tellurium dioxide (space group P3121) by HSE06 → formation energy -0.93 eV per atom [experimental value: TeO2 (P41212): formation enthalpy -322.7 kJ/mol]